1. ordered Mg0.5Zn0.5O (P-6m2, no. 187), -1% biaxial strain in the (0001) plane: WC computed band gap 1.27 eV [measured: Mg0.5Zn0.5O (alloy, P63mc): band gap 4.5 eV (film)]
2. magnesium phosphide (Mg3P2) (P-3m1, no. 164): PBE+SOC computed band gap 1.20 eV [measured: Mg3P2 (Ia-3): band gap 1.6 eV (approximate value)]
3. silver thiogallate (AgGaS2) (I-42d, no. 122), on the lattice of AgGaSe2: HSE06@PBE computed band gap 1.70 eV [measured: unstrained AgGaS2 (chalcopyrite, I-42d): band gap 2.55 eV]
4. Cd2MgS3 (I-4m2, no. 119), on the lattice of MgZn2S3: HSE06@PBE computed band gap 3.20 eV